Formula	Symmetry	System	Theory	Average volume per atom [Å3/atom]	experiment
rutile SnO2	P42/mnm, no. 136	(001) biaxial strain, ε = -3%	revTPSS	12	unstrained SnO2 (P42/mnm): volume 11.91 Å³/atom (diffraction)
BaSn	Cmcm, no. 63	-	PET-OMAD-S (machine-learned potential)	38	volume 38.53 Å³/atom (diffraction)
rock-salt BaS	Fm-3m	+1.5% biaxial strain in the (111) plane	r2SCAN	34	unstrained BaS (Fm-3m): volume 32.58 Å³/atom (diffraction)
NbAs	I41md, no. 109	P = 2.5 GPa	PET-OMAD-S (machine-learned potential)	17	NbAs (I41md) at ambient pressure: volume 17.39 Å³/atom (diffraction)
ScInN2	P-4m2	-1.2% uniaxial strain along [001]	PET-MAD-S 1.6 (machine-learned potential)	15	-
TiTaC2	R-3m, no. 166	-	PET-MAD-S 1.6 (machine-learned potential)	11	-
hcp Hf	P63/mmc	-	r2SCAN	22	volume 22.38 Å³/atom (diffraction)
TiWC	I-4m2	-	PBE	13	-
TiSi3C4	P-4m2	-	PBE	11	-
LaSBr	P4/nmm	-	optB88-vdW	26	-
MgTiSe3	R-3, no. 148	-	PBEsol	22	-
ZrTi2HfN4	P4mm	-	revPBE	11	-
tetragonal LaC2	I4/mmm	-	PBE	17	volume 16.95 Å³/atom (diffraction)
C15 ScAl2	Fd-3m	-	PET-OMAD-S (machine-learned potential)	18	-
CaMg2N2	P-3m1, no. 164	-	PET-OMat-S (machine-learned potential)	13	-
InAl2N3	I-4m2, no. 119	-	PBEsol	12	-